SrZrO3 (space group Pnma), +0.75% uniaxial strain along [010] / PET-OMat-S+D3(BJ) (machine-learned potential) / energy relative to the unstrained structure: 0.561 meV per atom / stress along the uniaxial loading direction (positive for tension): 1.703 GPa
sinoite (Si₂N₂O), under uniaxial strain of +0.5% in the [001] direction / DFT (PBE) / lowest optical phonon frequency at Γ (imaginary shown as negative): 171.8 cm-1 / mean clamped-ion dielectric constant: 3.361 / directionally averaged long-wavelength refractive index: 1.833; vs experiment: unstrained Si2N2O (Cmc21): refractive index 1.74 (at 589 nm, least principal value)
cubic perovskite SrHfO₃, at 12 GPa / DFT (r2SCAN) / modulus of rigidity (Hill average): 125.3 GPa / VRH-averaged elastic modulus E: 318.1 GPa / elastic constant C11: 480.0 GPa / elastic constant C12: 105.1 GPa / elastic constant C44: 95.13 GPa; vs experiment: SrHfO3 (orthorhombic perovskite, Pnma) at ambient pressure: shear modulus 87.9 GPa (ceramic, 298 K, 91% dense, ultrasonic pulse-echo); SrHfO3 (perovskite, Pnma) at ambient pressure: Young's modulus 220 GPa (polycrystal, 91% dense)
Na₂YBiSb (space group P4/nmm) / PET-OMat-S (machine-learned potential) / atomic volume: 30 Å³/atom
ordered Cd₀.₄Zn₀.₆Te (space group R3m) / SevenNet-l3i5+D3(BJ) (machine-learned potential) / heat of formation: -0.4 eV atom⁻¹
Sn₃PtS₈ (space group P-3m1) / rVV10 / bulk modulus: 41 GPa
YSc3Al3N7 (space group R3m), +3.6% biaxial strain in the (0001) plane, other dimensions held / DFT (PBEsol) / average nearest-neighbor distance: 2.214 Å / minimum first-shell distance around Al: 2.163 Å / d_max from Al to its first coordination shell: 2.189 Å
TiO2 (space group P6222), +2% biaxial strain in the (10-10) plane / DFT (PBE) / atomic volume: 20 Å³/atom; vs experiment: unstrained TiO2 (P42/mnm): volume 10.41 Å³/atom (diffraction)
ordered Cd₀.₅Zn₀.₅WO₄ (space group P2) / hybrid DFT (HSE06) / calculated VBM–CBM gap: 4.3 eV
InGa2BN4 (space group P3m1), at 8 GPa / LAK / directional harmonic mean hole mass ⟨1/mh*⟩⁻¹: 0.621 m_e
SnZn2O3 (space group P3m1) / DFT (PBE) / theoretical density: 5.665 g/cc / average nearest-neighbor distance: 2.052 Å / a-axis lattice constant: 3.348 Å / c lattice constant: 17.96 Å / average distance from the Sn site to its 4 nearest neighbors: 2.368 Å
InAu₂N (space group P4/mmm) / hybrid DFT (HSE06) / calculated VBM–CBM gap: 0.0 eV
half-Heusler ZrCoAs / RPBE / calculated VBM–CBM gap: 1.2 eV
ordered Al₀.₆Ga₀.₄P₀.₆Sb₀.₄ (space group R3m) / SevenNet-l3i5 (machine-learned potential) / bulk modulus: 63 GPa
InTe (space group R3m) / r²SCAN+D3(BJ) (remark: doubtful: it includes the strain energy of another functional's geometry) / total-energy difference E − E_C2/m: -44.01 meV per atom
IrRh₂Al₃ (space group C2/m), biaxially strained by -2.4% in the (001) plane / DFT (PBEsol) / a-axis lattice constant: 8.231 Å / unit-cell parameter b: 5.808 Å / c lattice constant: 6.756 Å / theoretical density: 10.35 g/cc / average nearest-neighbor distance: 2.518 Å / minimum first-shell distance around Rh: 2.517 Å
InAlPBi (space group R3m) / DFT-LDA (remark: doubtful) / N(E) within ~0.2 eV of EF: 0.022 states/eV per atom
BaPb₃Al₂Nb₂O₁₂ (space group I4mm) / DFT (PBEsol) / heat of formation: -2.4 eV atom⁻¹
MnZnAsCl (space group Cm) / PBE+D3(BJ) / net spin moment: 0.0 μB/atom
TlMnO3 (space group R3c) / DFT (PBE) / N(E) within ~0.4 eV of EF: 0.331 states/eV per atom / spin polarization around the Fermi energy: 1.98 % / maximum site-projected spin moment: 3.300 μ_B
Sc₂PbS₄ (space group Pnma), under uniaxial strain of +1% in the [001] direction / MACE-MPA-0 (machine-learned potential) / atomic volume: 22 Å³/atom; vs experiment: unstrained Sc2PbS4 (Pnma): volume 21.40 Å³/atom (diffraction)
ordered Ta₀.₅Nb₀.₅As₀.₅P₀.₅ (space group Imm2), biaxially strained by +1% in the (100) plane / DFT-LDA (remark: doubtful: the k-mesh, or the interpolation on it, may be too coarse) / N(E) within ~0.2 eV of EF: 0.148 states/eV per atom
AlN (space group F-43m), under uniaxial strain of +1% in the [001] direction / DFT (PBE) (remark: without LO-TO splitting) / highest Γ-point phonon frequency: 638 cm-1; vs experiment: AlN (F-43m): highest zone-centre phonon 646 cm⁻¹ (film, infrared spectroscopic ellipsometry)
NaZn2Ge2 (space group I4/mmm), -2% uniaxial strain along [001] / PBE+D3(BJ) / N(E) within ~0.2 eV of EF: 0.197 states/eV per atom / energy relative to the unstrained structure: 2.890 meV per atom / stress along the uniaxial loading direction (positive for tension): -2.295 GPa